Calculated properties

When Cs$_{4}$HgP$_{2}$ (R$\bar{3}$m) is calculated with DFT-r2SCAN, the calculated lowest direct bandgap is 1.458 eV.
When WMoS4 (P-6m2) (+1.5% uniaxial strain along [0001], other dimensions held) is calculated with rev-vdW-DF2, the calculated lowest direct bandgap is 1.516 eV. In experiments on unstrained Mo0.5W0.5S2 (alloy, 2H, P63/mmc), the smallest direct gap is 1.94 eV (80 K, reflectance spectroscopy).
When W$_{4}$S$_{5}$Se$_{3}$ (Pm) (Pm configuration, 35% heteroatomic pairs) is calculated with LDA (VWN), the calculated lowest direct bandgap is 1.095 eV.
When Al$_{3}$AsSb$_{2}$ (Imm2) is calculated with DFT-HSE06, the calculated lowest direct bandgap is 1.844 eV.
When ZrCl4 (P2/c) (-3% uniaxial strain along [100]) is calculated with HSE06@PBE, the calculated lowest direct bandgap is 5.260 eV.
When θ-Al2O3 (C2/m) (at 10 GPa) is calculated with HSE06@PBE, the calculated lowest direct bandgap is 7.170 eV. Experimentally, Al2O3 (sapphire, R-3c) at ambient pressure has a band gap of 9.0 eV.
We ran DFT-HSE06 on BiSb$_{3}$S$_{2}$Te$_{4}$ (R3m) (+1.2% (001) biaxial strain) (remark: doubtful: the gap is so narrow that the bands may be crossed or inverted) and found that its calculated lowest direct bandgap is 0.027 eV.
We ran r2SCAN+rVV10 on W$_{2}$Se$_{3}$S (Cm) (+3% (100) biaxial strain) and found that its calculated lowest direct bandgap is 1.374 eV.
When glaserite-type K$_{3}$NaCr$_{2}$O$_{8}$ is calculated with DFT-PBEsol, the calculated lowest direct bandgap is 2.957 eV.
We ran HSE06@PBE on CdZn$_{3}$Te$_{4}$ (P$\bar{4}$3m) and found that its calculated lowest direct bandgap is 1.909 eV.
When La$_{4}$N$_{2}$Se$_{3}$ (Pnnm) is calculated with DFT-PBE, the calculated lowest direct bandgap is 1.452 eV.
We ran r2SCAN+rVV10 on Ge$_{2}$Sb$_{4}$SeTe$_{7}$ (Cm) (-0.8% [010] uniaxial strain) and found that its calculated lowest direct bandgap is 0.283 eV.